Experimentally, GeI2 (P-6m2) has a volume of 32.94 Å³/atom (diffraction). CdI2-type germanium diiodide was studied in r2SCAN+rVV10, where its atomic volume equals 36 A^3/atom.

Within r²SCAN, Li2ZnO2 [P3221] is found to have an atomic volume of 9 A^3/atom.

Within r2SCAN+D4, C3O3N3Cl3 (trichloroisocyanuric acid) [C2/c, monoclinic] is found to have a lattice energy of 108.5 kJ mol⁻¹ and a lattice energy without dispersion correction of 64.3 kJ mol⁻¹.

ZnP2O6 (zinc metaphosphate) [C2, monoclinic] was studied in r²SCAN, where its electronic contribution to the dielectric constant from r2SCAN equals 2.12.